DFT results

PET-OMat-S (machine-learned potential) gives PdTe2 (palladium ditelluride) in P-3m1 (uniaxially strained by -1.5% along [0001]) a mean atomic volume of 25 Å³ per atom. Experimentally, unstrained PdTe2 (P-3m1) has a volume of 23.90 Å³/atom (113 K, diffraction).
DFT (PBEsol) gives Ti2Ag2C in R-3m a heat of formation of -0.4 eV atom⁻¹.
DFT (PBEsol) predicts that IrGaS in Pmn21 has an incompressibility of 152 GPa.
DFT (PBEsol) predicts that LiBaScAs2 in I-4m2 has an average electron effective mass of 0.33 m0.
hybrid DFT (HSE06) gives MgZrIrCo in F-43m (ε_biax = +1.5% in the (110) plane) a mean atomic volume of 16 Å³ per atom.
DFT (r2SCAN) gives SbFeO3 in Pm (remark: not the ground state) a lowest optical-branch frequency at the BZ center (negative for an imaginary mode) of -123.0 cm-1.
PET-OMat-S (machine-learned potential) predicts that Cu2CdSiSTe2Se in Cm has a mean atomic volume of 25 Å³ per atom.
PET-OMAD-S (machine-learned potential) predicts that Ga2AlP2As in Cm has a G_VRH of 41.38 GPa, an E_VRH of 104.7 GPa, a Poisson's ratio ν_H in the Hill approximation of 0.265, a Vickers hardness H_V from an empirical formula of 6.248 GPa, a longitudinal wave velocity of the polycrystalline aggregate of 5.697 km/s and an isotropic aggregate V_S of 3.220 km/s.
CHGNet 0.3.0 (machine-learned potential) gives Pt3Al in Pm-3m (ε_biax = -1.6% in the (110) plane) a strain-induced change in total energy of 3.548 meV atom⁻¹ and a ⟨σ_∥⟩ (tension positive) of -2.333 GPa.
r²SCAN+SOC predicts that RhAu2Zn3 in P4/mmm has a mean atomic volume of 15 Å³ per atom.
mBJ gives AlGa5N6 in R3 a harmonic mean of the directional hole effective masses of 0.615 m0.
DFT (r2SCAN) gives PtSiGe in Pmn21 a heat of formation of -0.4 eV atom⁻¹.